Computed values

## CsRb3AuBr3 (space group Amm2, orthorhombic)
GGA-PBEsol results
electron effective mass m*: 0.60 m0

## Pt5InSi (space group P4/mmm)
r²SCAN results
300 K lattice-scattering resistivity in the basal plane: 14.55 uOhm cm
phonon-limited electrical resistivity ρ_c at 300 K: 18.60 uOhm cm
λ: 0.302
electron mean free path at 300 K: 10.78 nm

## SrAgO2 (space group P4/mmm, tetragonal), +1.6% uniaxial strain along [001]
r²SCAN results
D(E) averaged from about 0.2 eV below to about 0.2 eV above E_F: 0.150 states/eV per atom
strain energy per atom: 1.594 meV atom⁻¹
applied uniaxial stress (σ > 0 for tension): 2.123 GPa

## InYO2 (space group P63/mmc, hexagonal)
r²SCAN results
D(E) averaged from about 0.2 eV below to about 0.2 eV above E_F: 0.195 states/eV per atom

## ScCuSnS3 (space group Ama2, orthorhombic)
r²SCAN results
electron effective mass m*: 0.55 m0

## TiRhIr2Al8 (space group P4/mmm, tetragonal)
PBEsol+DMFT results
long-time d-shell moment in the paramagnet (maximum over sites): 0.250 Bohr magnetons
largest instantaneous d-shell moment m_inst: 1.689 Bohr magnetons
quasiparticle mass enhancement factor m*/m_b: 1.109

## CaPbCl4 (space group P4/mmm)
LDA results
computed E_g: 2.9 eV

## KMgSbCl6 (space group P312, trigonal)
GGA-PBEsol results
minimum optical phonon frequency ω_min at the Γ point (imaginary modes negative): 32.15 cm^-1
average high-frequency dielectric constant: 3.145
long-wavelength refractive index n_∞ averaged over polarisation directions: 1.774
extraordinary minus ordinary refractive index: -0.168

## Ti4GeSi (space group I422, tetragonal)
r²SCAN results
electrical resistivity at 300 K: 28 uOhm cm

## Ag2In2SeSTe2 (space group P1, triclinic)
mTASK results
hole effective mass (harmonic mean over directions): 0.305 m0

## Cd3Hg3Se2S4 (space group Cm, monoclinic)
r²SCAN results
electron effective mass m*: 0.06 m0

## Nb2IrPd (space group P4/mmm, tetragonal)
HSE results
D(E) averaged from about 0.2 eV below to about 0.2 eV above E_F: 0.610 states/eV per atom
average Fermi velocity: 6.207 10⁵ m/s

## Ti3InO (space group Pm-3m, cubic)
r²SCAN+D3(BJ) results
net magnetic moment μ: 0.6 μB per atom

## BaCrF6 (space group R-3, rhombohedral)
HSE results
net magnetic moment μ: 0.2 μB per atom

## wurtzite boron phosphide, +1.5% biaxial strain in the (10-10) plane
r²SCAN results
c lattice constant: 5.369 Å
crystallographic density D_x: 2.901 g/cm3
mean nearest-neighbour (NN) spacing: 1.962 Å
minimum first-shell distance around B: 1.962 Å
longest B–X distance (X = first-shell neighbor): 2.007 Å
strain perpendicular to the (10-10) plane: -0.254 %
experimental value: unstrained BP (cubic, F-43m): density 2.97 g/cm³

## Ba2As (space group Fm-3m)
TM results
D(E) averaged from about 0.2 eV below to about 0.2 eV above E_F: 0.759 states/eV per atom
average Fermi velocity: 3.572 10⁵ m/s

## Be3Mg3S5Te (space group P3m1, trigonal)
HSE results
computed E_g: 2.6 eV

## Ca2LaNbO6 (space group R3), +2% biaxial strain in the (0001) plane, other dimensions held
r²SCANh results
computed minimum vertical band gap: 5.094 eV

## MgZnO2 (space group Pmmn)
M11 results
computed minimum vertical band gap: 11.24 eV
experimental value: MgZnO2 (alloy, P63mc): band gap 4.5 eV (film)

## wurtzite cadmium telluride (space group P63mc, hexagonal), +1% biaxial strain in the (11-20) plane
SevenNet-l3i5 (machine-learned potential) results
volume: 37 Å^3/atom
experimental value: unstrained CdTe (F-43m): volume 34.01 Å³/atom (diffraction)

## Au3Ag (space group Pmm2, orthorhombic)
LDA results
remark: doubtful: it includes the strain energy of another functional's geometry
E_f: 0.0 eV atom⁻¹

## B7NP6 (space group R3, rhombohedral)
PET-OMat-S+D3(BJ) (machine-learned potential) results
remark: without LO-TO splitting
top zone-centre optical mode: 869 cm^-1

## YPt2Ga3 (space group P6/mmm, hexagonal)
MS2 results
D(E) averaged from about 0.2 eV below to about 0.2 eV above E_F: 0.350 states/eV per atom

## Ag2HgSnS2TeSe (space group Cm, monoclinic)
GGA-PBEsol results
compression modulus: 52 GPa